First-principles data

At the r2SCAN meta-GGA level, monoclinic TaMoCrC (P21/c) shows a maximum local magnetic moment of 1.48 μ_B, a magnetisation μ_0M of 0.32 T, an absolute spin polarisation at the Fermi level of 19 % and an E(lowest non-FM order) − E(FM) of 8 meV per magnetic atom. According to r2SCAN+rVV10, Y4FeAs4O (Pmmn) has a maximum local magnetic moment of 2.75 μ_B, a magnetisation μ_0M of 0.00 T and an absolute spin polarisation at the Fermi level of 0.00 %. At the r2SCAN meta-GGA level, cubic TiTa3N6 (Ia-3) shows a maximum local magnetic moment of 0.43 μ_B, a magnetisation μ_0M of 0.07 T, an absolute spin polarisation at the Fermi level of 75 % and an E(lowest non-FM order) − E(FM) of 7 meV per magnetic atom. According to r2SCAN meta-GGA, monoclinic Mn4Si3 (P2/m) has a maximum local magnetic moment of 3.31 μ_B, a magnetisation μ_0M of 1.38 T, an absolute spin polarisation at the Fermi level of 21 % and an E(lowest non-FM order) − E(FM) of 6 meV per magnetic atom. At the r2SCAN+U level, orthorhombic V2SiO4 (Imma) shows a maximum local magnetic moment of 2.17 μ_B, a magnetisation μ_0M of 0.00 T and an E(lowest non-FM order) − E(FM) of -268 meV per magnetic atom. According to r2SCAN meta-GGA, orthorhombic SrMn2As2 (Pnma) has a maximum local magnetic moment of 3.99 μ_B, a magnetisation μ_0M of 0.00 T and an E(lowest non-FM order) − E(FM) of -341 meV per magnetic atom. Measurements on SrMn2As2 (trigonal CaAl2Si2-type, P-3m1) find an ordered moment of 3.6 μB (for Mn, neutron diffraction). At the r2SCAN meta-GGA level, tetragonal Mn2PtO6 (P42/mnm) shows a maximum local magnetic moment of 2.39 μ_B, a magnetisation μ_0M of 0.00 T and an E(lowest non-FM order) − E(FM) of -61 meV per magnetic atom. According to r2SCAN+rVV10, trigonal La4AsO2 (P3) (remark: the magnetic order is undecided) has a maximum local magnetic moment of 0.15 μ_B, a magnetisation μ_0M of 0.02 T and an absolute spin polarisation at the Fermi level of 4 %. According to r2SCAN meta-GGA, monoclinic Cu2NbO4F (P21/c) (remark: the magnetic order is undecided) has a maximum local magnetic moment of 0.69 μ_B, a magnetisation μ_0M of 0.13 T and an E(lowest non-FM order) − E(FM) of -19 meV per magnetic atom. According to r2SCAN meta-GGA, Sr2FeAuS4 (Pm) has a maximum local magnetic moment of 3.46 μ_B, a magnetisation μ_0M of 0.00 T and an E(lowest non-FM order) − E(FM) of -208 meV per magnetic atom. At the r2SCAN meta-GGA level, tetragonal Cu3NiAl4Se8 (P-4) shows a maximum local magnetic moment of 0.86 μ_B, a magnetisation μ_0M of 0.00 T and an E(lowest non-FM order) − E(FM) of -1 meV per magnetic atom. According to r2SCAN+U, orthorhombic ZnFeO2 (Amm2) has a maximum local magnetic moment of 3.28 μ_B, a magnetisation μ_0M of 0.00 T and an E(lowest non-FM order) − E(FM) of -88 meV per magnetic atom.